Q: What does DFT-HSE06 give for CaGeO3 perovskite (Pnma)?
A: The formation energy is -2.30 eV/atom.
When CaGeO3 (triclinic, P-1) is measured, the formation enthalpy is -1285.3 kJ/mol (298 K).

Q: What does DFT-r2SCAN give for WMnFe (Imma)?
A: The formation energy is 0.16 eV/atom.

Q: What does r2SCAN+U give for Ag6V2F9 (C2/c)?
A: The formation energy is -1.92 eV/atom.

Task: estimate the r2SCAN+U+rVV10 result for MnInCl3 (Pm-3m).
Answer: formation energy -1.35 eV/atom

Q: What does r2SCAN+U give for Ca2YMoO6 (P21/c)?
A: The formation energy is -3.08 eV/atom.

Task: estimate the r2SCAN+rVV10 result for UMnCN (Pnma).
Answer: formation energy -0.76 eV/atom

Q: What does DFT-r2SCAN give for Sr2MnFeSn2 (P4/nmm)?
A: The formation energy is -0.39 eV/atom.

Q: What does r2SCAN+U give for Ce2Mo3O10 (I4/mmm)?
A: The formation energy is -2.59 eV/atom.

Task: estimate the r2SCAN+rVV10 result for Hg2Cl (I4/mmm).
Answer: formation energy -0.46 eV/atom

Q: What does DFT-r2SCAN give for TaOs2B (C2/m) (spin-paired calculation)?
A: The formation energy is -0.36 eV/atom.

Task: estimate the DFT-r2SCAN result for Mn2Co4InSb (P4/mmm).
Answer: formation energy -0.09 eV/atom

Q: What does DFT-r2SCAN give for LiPbOBr (Pnma)?
A: The formation energy is -1.52 eV/atom.

Q: What does r2SCAN+U give for Ba2NiThO6 (Fm-3m)?
A: The formation energy is -2.73 eV/atom.

Q: What does r2SCAN+rVV10 give for Ba4SrTl2Bi (I4/mcm)?
A: The formation energy is -0.68 eV/atom.

Task: estimate the r2SCAN+rVV10 result for NiRe2O8 (P-3m1).
Answer: formation energy -1.66 eV/atom

Task: estimate the HSEsol result for SrBe2P2 (I4/mcm).
Answer: formation energy -0.71 eV/atom

Q: What does DFT-r2SCAN give for Na5AuSb2 (P6_3/mmc)?
A: The formation energy is -0.55 eV/atom.

Q: What does DFT-r2SCAN give for Fe3Cr3S8 (R-3m)?
A: The formation energy is -0.82 eV/atom.

Q: What does DFT-r2SCAN give for CuZnGa4S8 (P1)?
A: The formation energy is -0.75 eV/atom.

Q: What does DFT-r2SCAN give for HfNi2OsB2 (P6_222)?
A: The formation energy is -0.58 eV/atom.

Task: estimate the DFT-r2SCAN result for ScNi2H6 (P6_3/mcm) (spin-paired calculation).
Answer: formation energy -0.30 eV/atom

Q: What does r2SCAN+rVV10 give for AlCrF5 (C2/c)?
A: The formation energy is -3.38 eV/atom.

Q: What does r2SCAN+U+rVV10 give for Fe2O3 (C2/c)?
A: The formation energy is -1.66 eV/atom.
In experiments on Fe2O3 (α, R-3c), the formation enthalpy is -824.2 kJ/mol (298 K).

Task: estimate the DFT-HSE06 result for PdF2 (Pbca).
Answer: formation energy -1.35 eV/atom
When PdF2 (P42/mnm) is measured, the formation enthalpy is -495 kJ/mol (at 298 K, by solution calorimetry).